DFT results

- HgZnS2 in R3m: MACE-MPA-0+D3(BJ) (machine-learned potential) elastic constant C44 17.44 GPa, Poisson's ratio (Hill average) 0.358, longitudinal speed of sound in a polycrystal 3.905 km/s, transverse speed of sound in a polycrystal 1.834 km/s, elastic Debye temperature 217.3 K
- LuSc2AlN4 in I4/mmm, at 6 GPa: DFT (PBEsol) lattice constant a 4.457 Å, lattice constant c 8.683 Å, density 6.699 g/cm³, mean distance to the nearest neighbour 2.129 Å, mean distance from the Lu site to its 6 nearest neighbours 2.253 Å
- GeSe (germanium(II) selenide) in P6_3/mmc: HSEsol calculated band gap 0.00 eV; vs experimental value: GeSe (Pnma): band gap = 1.0 eV (single crystal, optical absorption)
- Mo1 Se2 Ta1 Te2 in P-6m2, ε_[1-100] = +1.2%, uniaxial: rev-vdW-DF2 volume 23.7 Å³/atom
- B2 N1 P1 in P-6m2: PBE+D2 volume 11.7 Å³/atom
- LaPd2As2 in I4/mmm, -1% biaxial strain in the (001) plane: DFT (PBE) (remark: without LO-TO splitting) highest zone-center phonon frequency 226 cm-1
- Bi5 Ga6 Sb1 in Cm, -4.5% strain along the [010] axis, no transverse cell relaxation: BLYP density of states within about 0.4 eV of the Fermi level 0.148 states/eV per atom, uniaxial stress, positive in tension -2.819 GPa
- Cu2OSe in P-4m2, -0.8% biaxial strain in the (001) plane: PET-OMat-S (machine-learned potential) energy relative to the unstrained cell 0.521 meV/atom, mean in-plane stress, positive in tension -0.659 GPa
- S4 Sn1 Ti1 in P-3m1: vdW-DF bulk modulus 29 GPa
- Sr2Ca2As2O in Imm2: SevenNet-0 (machine-learned potential) (remark: without LO-TO splitting) highest zone-center phonon frequency 343 cm-1
- CaGe in Cmcm, on the lattice of CaSi: DFT (PBEsol) calculated band gap 0.00 eV
- Se1 Sn1 Te2 Zn2 in P-3m1: DFT (PBEsol) calculated band gap 0.00 eV
- Mg4CdHgO6 in P2/m: WC (remark: doubtful: it includes the strain energy of another functional's geometry) formation energy -2.01 eV/atom
- Ca1 Cd1 F4 in P4/mmm: DFT (PBE) lowest optical phonon at the zone centre (negative if imaginary) 106.3 cm⁻¹, mean electronic relative permittivity 2.506, long-wavelength refractive index (mean over directions) 1.583, birefringence (extraordinary less ordinary index) -0.003
- Al1 Fe3 O6 in R3, +1.6% strain along the [0001] axis, no transverse cell relaxation: DFT (PBE) net magnetic moment 0.50 μB/atom
- Br3 Gd3 O6 W1 in P6_3/m: PBE+U lattice constant a 9.545 Å, lattice constant c 5.482 Å
- cubic Sr2ZnMoO6, (110) in-plane biaxial strain of -3%: DFT (PBE) density 5.770 g/cm³, mean distance to the nearest neighbour 2.085 Å, shortest distance from O to its first shell of neighbours 1.895 Å, longest distance from O to its first shell of neighbours 2.086 Å, strain normal to the (110) plane 2.659 %
- ordered W0.5Mo1.5N in Imm2, (001) in-plane biaxial strain of +1.5%: DFT (PBEsol) density of states within about 0.2 eV of the Fermi level 0.617 states/eV per atom, energy relative to the unstrained cell 6.879 meV/atom, mean in-plane stress, positive in tension 5.605 GPa
- C4 Si3 Ta1 in P3m1, ε_[11-20] = -3%, uniaxial: DFT (PBE) density of states within about 0.4 eV of the Fermi level 0.160 states/eV per atom, energy relative to the unstrained cell 12.67 meV/atom, uniaxial stress, positive in tension -12.05 GPa
- ordered W0.5Mo0.5Se2, nanosheet: DFT (PBE) electron affinity 3.61 eV
- 2H-ScCuO2 in P63/mmc, +1.2% biaxial strain in the (10-10) plane: DFT (PBEsol) (remark: without LO-TO splitting) highest zone-center phonon frequency 714 cm-1
- Ge1 Si2 in Cm: DFT (PBE) hole mass (harmonic mean over directions) 0.185 m_e
- BaPbZr2O6 in Pmm2, +1% biaxial strain in the (001) plane: PET-MAD-S 1.6 (machine-learned potential) volume 15.0 Å³/atom
- ordered AlSe0.5S0.5 in R3m: GW (G0W0 from PBE) calculated band gap 2.18 eV